First-principles data

[r²SCAN+rVV10 shifted to the HSE06 gap] Mg2SnSe4 [Pnma]: n(0) = 2.52, ε_inf = 6.34, real refractive index (589 nm) = 2.75, birefringence Δn at long wavelengths = 0.186, birefringence at 589 nm = 0.229, energy at which direct absorption first reaches 1 per micrometre = 2.42 eV
[DFT (r2SCAN)] Y₃Ni₆Al₂ [Im-3m]: principal component of the electric field gradient at the yttrium site = 5.94 ×10²¹ V/m², asymmetry parameter of the electric field gradient at Y = 0.00, principal component of the electric field gradient at the nickel site = -2.83 ×10²¹ V/m², asymmetry parameter of the electric field gradient at Ni = 0.17, Ni quadrupolar coupling magnitude = 11.1 MHz, highest pure quadrupole resonance frequency of nickel = 5.57 MHz
[DFT (r2SCAN)] Sc₃Hf₂Al₃ [Immm]: mean interband ε″ (800–2500 nm) = 30
[r²SCAN + spin-orbit coupling] cesium heptafluorotungstate(VI) [Pa-3]: r2SCAN band gap with spin-orbit coupling = 4.88 eV
[DFT (r2SCAN)] Mg2TaAl5 [I4/mmm]: reflectance (λ = 450 nm) = 61 %, reflectance (λ = 550 nm) = 62 %, reflectance (λ = 633 nm) = 64 %, reflectance (λ = 650 nm) = 64 %
[r²SCAN+rVV10] BaSrNi₃ [P3m1]: logarithmic volume derivative of the magnetic moment = 0.71, modulus of hydrostatic compression = 33.1 GPa
[hybrid DFT (HSE06)] AgPb₅Br₁₂ [C2/m]: calculated band gap with SOC = 0.96 eV
[r²SCAN+rVV10] Cs₄TiS₄ [P4₂/nmc]: splitting of the top two valence bands = 0.00 eV
[DFT (r2SCAN)] MgNi3B2 [P6422]: mean atomic volume = 9.8 Å³/atom
[DFT (r2SCAN)] Pd₆B [C2/c]: absorption cross section per unit volume of a small sphere in water from 400 to 700 nm = 19 μm²/μm³, absorption cross section per unit volume of a small sphere in water from 700 to 1350 nm = 4.8 μm²/μm³
[DFT (r2SCAN)] HfZr [Pmma]: imaginary part of the interband dielectric function at 3 eV = 18, imaginary part of the interband dielectric function at 5 eV = 6.9
[r²SCAN shifted to the HSE06 gap] CsRbMgPb [Ama2]: n(0) = 3.46, ε_inf = 11.9, real refractive index (589 nm) = 2.44, birefringence Δn at long wavelengths = 0.677, birefringence at 589 nm = 0.915, energy at which direct absorption first reaches 1 per micrometre = 0.69 eV
[DFT (r2SCAN)] strontium monoxide [Pm-3m]: modulus of rigidity = 34.2 GPa, elastic modulus = 92.3 GPa, Poisson's coefficient ν = 0.35, mass density = 5.76 g/cm3, modulus of hydrostatic compression = 102 GPa, A_U = 67; vs lab value: SrO (Fm-3m): shear modulus 58.7 GPa, Poisson's ratio 0.21, density 5.04 g/cm³, bulk modulus 91.2 GPa; SrO (cubic, Fm-3m): Young's modulus 143 GPa (293 K, polycrystal average from single-crystal data)
[DFT (r2SCAN)] Sc₄Pd₃Cu [P4/mmm]: principal component of the electric field gradient at the copper site = 1.31 ×10²¹ V/m², asymmetry parameter of the electric field gradient at Cu = 0.00, Cu quadrupolar coupling magnitude = 6.95 MHz, highest pure quadrupole resonance frequency of copper = 3.47 MHz
[hybrid DFT (HSE06)] Eu₂(CN₂)Cl₂ [C2/m]: calculated band gap = 3.13 eV
[DFT (r2SCAN)] Sr₂Pd₃Ga₄Si [P-4m2]: mass density = 6.72 g/cm3
[r²SCAN+U] Al₂V₄O₉ [C2/c]: mean Bader atomic volume of aluminum = 3.2 Å^3, mean Bader atomic volume of vanadium = 7.9 Å^3, mean Bader atomic volume of oxygen = 11.8 Å^3
[DFT (r2SCAN)] Fe6Ga2B [P-62m]: calculated band gap = 0.00 eV
[DFT (r2SCAN)] CuSi₂P₃ [Imm2]: plasma frequency = 0.60 eV, rms electron group velocity at E_F = 2.22 ×10⁵ m/s, ρ·λ = 347 ×10⁻¹⁶ Ω m², lowest free-carrier plasma energy = 0.34 eV, maximum plasma energy ħω_p = 0.92 eV, electrical resistivity times electron mean free path (ρ·λ) for transport along the best axis = 164 ×10⁻¹⁶ Ω m²
[DFT (r2SCAN)] BaNiCuSb₂ [I-4m2]: partial DOS of Ba 5d states at E_F per eV and Ba atom = 0.31, partial DOS of Ni 3d states at E_F per eV and Ni atom = 0.58, partial DOS of Cu 3d states at E_F per eV and Cu atom = 0.11, partial DOS of Sb 5s states at E_F per eV and Sb atom = 0.022, partial DOS of Sb 5p states at E_F per eV and Sb atom = 0.35
[DFT (r2SCAN)] YCuIn [P-62m]: enthalpy of formation = -0.50 eV/atom
[DFT (r2SCAN)] La7Ru2Ag2 [Cmmm]: imaginary part of the interband dielectric function at 3 eV = 14, imaginary part of the interband dielectric function at 5 eV = 6.4
[DFT (r2SCAN)] TaRhCu [Ama2]: imaginary part of the interband dielectric function at 3 eV = 24, imaginary part of the interband dielectric function at 5 eV = 13
[r²SCAN+rVV10] Cs₄Hg₃Br₁₀ [I4/mmm]: mean Bader atomic volume of cesium = 39.5 Å^3, mean Bader atomic volume of mercury = 20.5 Å^3, mean Bader atomic volume of bromine = 37.7 Å^3
[DFT (r2SCAN)] ordered Ba₀.₇₅Ca₀.₂₅Mg [P4/mmm]: imaginary part of the interband dielectric function at 0.5 eV = 57, imaginary part of the interband dielectric function at 0.75 eV = 37, imaginary part of the interband dielectric function at 1 eV = 15, imaginary part of the interband dielectric function at 1.25 eV = 9.7, imaginary part of the interband dielectric function at 1.5 eV = 10, imaginary part of the interband dielectric function at 2 eV = 13
[r²SCAN+rVV10] TlIn₂PuI₆ [R3]: calculated band gap = 0.82 eV
[r²SCAN+rVV10] C8H5CuN7O2 [P-1]: hole DOS mass m_dh = 12 m₀, valence-band effective DOS at 300 K = 1e+21 per cm³, energy offset ΔE to the next same-spin valence band = 0.16 eV, energy separation between the spin-up and spin-down valence-band maxima = 0.00 eV
[r²SCAN+rVV10] Hf(SeO₄)₂ [P-3m1]: NN Se–O separation = 1.59 angstrom, NN Hf–O separation = 2.04 angstrom
[r²SCAN+U] Fe₂Cr₃O₁₂ [Pbcn]: mean atomic volume = 14.7 Å³/atom
[r²SCAN+rVV10] Ti₄OTe₉I₄ [C2/c]: ΔE_hull = 0.0 meV atom⁻¹, cohesive energy = 3.71 eV/atom, mass density = 5.49 g/cm3, formation energy per atom including spin-orbit coupling = -0.879 eV/atom
[hybrid DFT (HSE06)] LaPN₂ [C2/c]: calculated band gap = 1.82 eV
[DFT (r2SCAN)] Hf₃Mo [Immm] (remark: metallic, and in good metals electrons carry most of the heat): B/G = 2.07, longitudinal elastic wave velocity (v_l) = 4.03 km s⁻¹, shear-wave speed c_s = 2.18 km s⁻¹, average elastic wave velocity v_m = 2.43 km s⁻¹, Debye temperature θ_D = 265 K, minimal lattice thermal conductivity (k_min) = 0.63 W/m-K